{"compound": "SrSnO3 with the perovskite structure", "system": "monodomain (110) epilayer at 0 K, +2% equibiaxial strain, Pnma, pseudocubic a ≤ b, fixed-strain boundary conditions", "method": "DFT-LDA", "remark": "not checked against measurements", "isotropic average of the static dielectric tensor": 17.0, "out-of-plane ε(0)": 15.6, "total (electronic + ionic) dielectric constant along a": 15.9, "static permittivity εb": 15.9, "static dielectric constant along c": 19.3}
{"compound": "In2O3 (amorphous)", "system": "O atom (bonded to 3 In at 2.04 to 2.06 Å), quenched sample no. 3, free of defects", "method": "HSE06 on r²SCAN geometries", "remark": "such values missed their lab check; a learned potential made the glass", "NQCC C_Q for ¹⁷O [MHz]": 5.22}
{"compound": "L21 Cu2ScAl", "method": "r²SCAN", "lattice parameter along the a axis [angstrom]": 6.1594, "measured": "a = 6.199 Å"}
{"compound": "hydroxylated tetragonal SrTiO3(001), SrO-ended, with 3.3 OH that bridge two Sr and 3.3 lattice OH per nm²", "system": "etch step *Sr + *OH + HF(g) + NH3(g) → *Sr-F + H2O(g) + NH3(g) (HF turning OH into H2O, with NH3 as the proton's relay, with its F going to Sr), periodic surface cell, 1.21 nm² in area", "method": "rev-vdW-DF2//r²SCAN+rVV10", "remark": "not checked against measurements; a barrierless path may exist; a higher saddle may lie on the way; the saddle covers only a later part of the step; the saddle covers only part of the step; the saddle may be that of another motion; the surface is metastable, as it has a lower form", "reverse barrier from the adsorbed products [eV]": 0.37}
{"compound": "a-Si3N4 slab terminated by NH2 (4.3 nm⁻²) and NH (4.3 nm⁻²)", "system": "reaction [C4H11O3Si]* + Mo(CO)6 → [C4H11O3Si]Mo(CO)5* + CO at a full inhibitor layer of butyltrihydroxysilane (bound by Si(nBu)(OH)3 + NH2* → SiC4H11O3* + NH3; 3.4 per nm²), surface cell area 1.16 nm², p = 10 Pa", "method": "transition-state theory on r²SCAN+rVV10", "remark": "not checked against measurements; from a constrained structure, not a true saddle; its edge-sharing tetrahedra may be unusually reactive; one patch of a glass that a learned potential made; the slab has a lower form; with estimated vibrations", "Ea(from adsorbed state, 250 °C) in the Arrhenius rate law [eV]": 1.66, "log10 of the pre-exponential factor for the reaction from the adsorbed state in s⁻¹ at 250 °C": 12.2, "log10 of the first-order rate constant for reaction of the adsorbed species, in s⁻¹, at 250 °C": -3.8, "log10 of the reactive sticking coefficient at 250 °C": -16.6}
{"compound": "InGaZnO4 (amorphous, quench rate = 270 K/ps)", "system": "O atom (bonded to 1 In, 1 Ga and 2 Zn at 1.95 to 2.37 Å), quenched sample no. 4, free of defects", "method": "r²SCAN with semicore states", "remark": "such values missed their lab check; a learned potential made the glass", "NQCC C_Q for ¹⁷O [MHz]": -2.67}
{"compound": "amorphous multicomponent oxide with In, Ga and Zn cations in a mole ratio of 10:1:1", "system": "In atom (bonded to 5 O at 2.06 to 2.28 Å), quenched sample no. 1, free of defects", "method": "LAK on r²SCAN geometries", "remark": "such values missed their lab check, which had only other elements; a learned potential made the glass", "¹¹⁵In nuclear quadrupole coupling constant (C_Q) [MHz]": 210}
{"compound": "hydroxyl-covered monoclinic ZrO2(-111) with a bridging OH density of 4.5 × 10¹⁴ cm⁻²", "system": "surface Zr atom (bonded to 6 O, and to Cl of the adsorbate; 1.6 Å below the adsorbate-free surface's top heavy atom) beside intact adsorbed SiMe3Cl, coverage = 0.75/nm2", "method": "r²SCAN+rVV10", "remark": "at best metastable, as a reacted form is lower", "shortest Zr-O bond distance [angstrom]": 2.00, "longest Zr-O bond distance [angstrom]": 2.32, "surface–adsorbate Zr–Cl bond length [angstrom]": 3.04}
{"compound": "gaseous C2H4", "system": "name: ethylene", "method": "ωB97M-V without VV10//ωB97X-D3(BJ)", "total dipole moment [D]": 0.00, "mean electronic polarisability at zero frequency [Å³]": 4.15}
{"compound": "AlN:Zn,V (8.33 and 4.17 cat%, respectively), layered hexagonal structure with the layers fixed flat", "system": "fully relaxed, single Al42Zn4V2N48 SQS", "method": "HSE06 on r²SCAN+rVV10 geometries", "remark": "not checked against measurements", "valence band edge relative to the wurtzite VBM, with levels aligned at the anions [eV]": 0.86, "CBM relative to wurtzite CBM (aligned at the anions) [eV]": -0.38}
{"compound": "bare TiN(100)", "system": "reaction RuCp2 → C10H9Ru* + H* (by C-H scission, with the H going to the surface's N; RuCp2 = bis(cyclopentadienyl)ruthenium) at a full inhibitor layer of butanal (bound by butanal → C4H7O* + ½ H2; 5.6 per nm²), 1.78 nm² cell", "method": "rev-vdW-DF2//r²SCAN+rVV10", "remark": "not checked against measurements; a spectator ligand has slipped on or left its metal; an unconfirmed saddle; its electronic state is in doubt; the inhibitors move aside, over an unknown barrier", "transition-state energy relative to the adsorbed state [eV]": 3.63}
{"compound": "Al-substituted perovskite CaTiO3 (1 Al_Ti + 1 H_i per 8 f.u.)", "system": "stress-free P1 cell, most stable ordering found, pseudocubic frame with a ≤ b ≤ c", "method": "r²SCAN+rVV10", "remark": "not checked against measurements", "unit-cell edge length a [angstrom]": 3.798, "unit-cell edge length b [angstrom]": 3.805, "lattice parameter c [angstrom]": 3.814, "V/f.u. [Å³]": 55.10, "average bond angle at anions shared by neighboring octahedra [°]": 154.3, "maximum angular distortion of the unit cell from 90° [°]": 1.1}
{"compound": "amorphous In-Zn oxide (In:Zn = 1:1)", "system": "O atom (bonded to 3 In and 1 Zn; 3.48 Å from the defect) at an O vacancy (charge +2; the missing O was bonded to 2 In and 2 Zn; nearest metals Zn at 2.1 Å, In at 2.3 Å, In at 2.5 Å, Zn at 3.0 Å and Zn at 3.1 Å)", "method": "r²SCAN", "remark": "such values missed their lab check; a learned potential made the glass; the sign means little, as η is near 1", "NQCC C_Q for ¹⁷O [MHz]": 1.70, "asymmetry ηQ of the quadrupole coupling tensor": 0.97}
{"compound": "cleavage of the Si-N bond in Si(NHSiH3)2(NH2)-NH2 (a Si3N4 model cluster) by aqueous F⁻", "system": "3 additional explicit H₂O, etchant at 1 mol L⁻¹, associative reaction path", "method": "DLPNO-CCSD(T)/CBS//B3LYP-D4 plus ωB97M-V/SMD solvation", "remark": "this method missed its lab check; in ωB97M-V/SMD it lies below a neighboring minimum, so is no barrier from that side", "free energy of the hydrogen-transfer transition state TS2 with respect to the isolated reactants at 25 °C [kJ/mol]": 47.5}
{"compound": "CuAu-I Ga0.5Al0.5As", "system": "substitutional Bi impurity at the Ga site, ordered phase of the alloy", "method": "r²SCAN with HSE06 band edges", "q_min (lowest stable charge state) [e]": 0.00}
{"compound": "wurtzite GaN", "space_group": "P6_3mc, #186", "system": "N self-interstitial complexed with the N self-interstitial, charge +1, spin 1/2, about C1 symmetry, nucleus: Ga with 4 N at 1.85 to 2.01 Å and 2 Ga at 2.72 to 2.73 Å, 1.85 Å from the atom with the most spin", "method": "HSE", "remark": "the isotropic part lacks core polarization", "gallium-69 contact hyperfine constant [MHz]": 45.2, "⁶⁹Ga anisotropic hyperfine parameter b (A∥ = a + 2b) [MHz]": 3.76}
{"compound": "amorphous SiO2 with 4.1 OH per nm²", "system": "reaction O-H* + Ru(acac)3 → O-Ru(acac)2* + Hacac (Ru(acac)3 = tris(acetylacetonato)ruthenium) at a full inhibitor layer of (dimethylamino)trimethylsilane (bound by SiMe3(NMe2) + H* → SiC3H9* + C2H7N; 2.8 per nm²), 1.45 nm² cell, gas at 10 Pa", "method": "transition-state theory on r²SCAN+rVV10", "remark": "not checked against measurements; from a constrained structure, not a true saddle; one patch of a glass that a learned potential made; the slab has a lower form; with estimated vibrations", "log10 of the reactive sticking coefficient at 250 °C": -37.3}
{"compound": "pristine TiN(100) against an amorphous SiO2 surface carrying 4.1 OH groups per nm²", "system": "initial uptake of MoOCl4 after the inhibitor trimethoxy(propyl)silane (100 Pa; a layer with a one-molecule gap in each cell wherever it stays), precursor pressure at the surface 10 Pa", "method": "transition-state theory on rev-vdW-DF2//r²SCAN+rVV10 (no better than guessing on published processes)", "remark": "this method missed its lab check on sticking probabilities; first steps on ideal surfaces, not a film's selectivity; one patch of a glass that a learned potential made; the slab has a lower form; this approach missed its lab check on selectivity; uptake on TiN(100) may be too high", "log₁₀ of the uptake-rate ratio of TiN(100) to SiO2 at 250 °C": 2.3, "log₁₀ of the uptake-rate ratio of TiN(100) to SiO2 at 400 °C": 2.9, "log₁₀ of the uptake-rate ratio of TiN(100) to SiO2 at 550 °C": 3.2}
{"compound": "the gas-phase ligand exchange BCl3 + AlI3 → BCl2I + AlClI2", "method": "transition-state theory with Eckart tunneling on ωB97M-V//ωB97X-D3(BJ)", "remark": "not checked against measurements; overstated, as the saddle lies below the reactants", "base-10 logarithm of the high-pressure-limit probability of reaction per collision at 100 °C": -4.6, "base-10 logarithm of the high-pressure-limit probability of reaction per collision at 200 °C": -4.8, "base-10 logarithm of the high-pressure-limit probability of reaction per collision at 300 °C": -4.9, "base-10 logarithm of the high-pressure-limit probability of reaction per collision at 400 °C": -4.9}
{"compound": "the transition state of the gas-phase protolysis AlH(CH3)2 + N2H4 → Al(NH2NH)(CH3)2 + H2", "system": "singlet path", "method": "ωB97X-D3(BJ)", "breaking Al–H bond length [angstrom]": 1.86, "Mayer bond order of the scissile aluminum–hydrogen bond": 0.43, "breaking H–N bond length [angstrom]": 1.40, "Mayer bond order of the scissile hydrogen–nitrogen bond": 0.28, "interatomic distance R(Al-N) of the incipient bond [angstrom]": 1.91, "Mayer bond order (MBO) of the Al–N bond being formed": 0.79}
{"compound": "clean GaAs(001)-c(4×4)β surface", "system": "reaction HCl(g) → Cl* + H* (dissociative adsorption) at the two atoms of one dimer (bare As and bare As), central member of a block of dimers, supercell area 1.28 nm²", "method": "transition-state theory on RPBE//r²SCAN+rVV10", "remark": "r2SCAN+rVV10 missed its lab check on barriers", "log10 of the rate in s⁻¹ per unoccupied site for gas-phase reactant at 1 Torr crossing the barrier at 400 °C": -4.9, "log10 of the rate in s⁻¹ per unoccupied site for gas-phase reactant at 1 Torr crossing the barrier at 550 °C": -3.4, "log10 of the rate in s⁻¹ per unoccupied site for gas-phase reactant at 1 Torr crossing the barrier at 700 °C": -2.4}
{"compound": "clean Mo(110) surface", "system": "(1-ethyl-1,4-cyclohexadiene)(ethylbenzene)ruthenium adsorbed, 1.12 nm² of surface per supercell", "method": "r²SCAN+rVV10", "remark": "crowded by its periodic images; the adsorbed molecule has a nearly broken bond", "molecular ΔE_ads (negative for binding) [eV]": -4.57}
{"compound": "elementary step MoO2I2* + * → MoOI2* + O* on tetragonal MoSi2(112) with Si termination", "method": "rev-vdW-DF2", "remark": "this method puts whole depositions too far uphill; the surface itself rearranges", "reaction energy with each species adsorbed separately [eV]": -0.68}
{"compound": "one N atom replacing one O atom in amorphous In-Zn oxide (In:Zn atomic ratio 1:2)", "system": "O site originally coordinated by four In atoms at 2.11, 2.13, 2.26 and 2.32 Å", "method": "r²SCAN", "remark": "a learned potential made the glass; not checked against measurements, and a related check on crystals missed; a single hole may be bound too weakly; one site in one model", "charge-state transition level (−/0) under the CBM [eV]": 0.76, "charge-state transition level (−/0) referenced to the VBM [eV]": 0.21}